{"compound": "gray tin (Sn)", "method": "r2SCAN", "bulk modulus [GPa]": 44, "experiment": "bulk modulus = 43 GPa (diamond cubic (alpha))"}
{"compound": "Cd1 Hg1 Te2", "space_group": "P-4m2", "method": "r2SCAN+D3(BJ)", "volume [Å³/atom]": 34.6}
{"compound": "Bi2 Nb1 Ta1", "space_group": "Cm", "method": "PET-OMAD-S (machine-learned potential)", "heat of formation [eV/atom]": 0.36}
{"compound": "WS3", "space_group": "P-421m", "method": "PET-MAD-S 1.6 (machine-learned potential)", "remark": "doubtful", "energy difference ΔE with respect to the P6/mmm phase [meV/atom]": -154.1}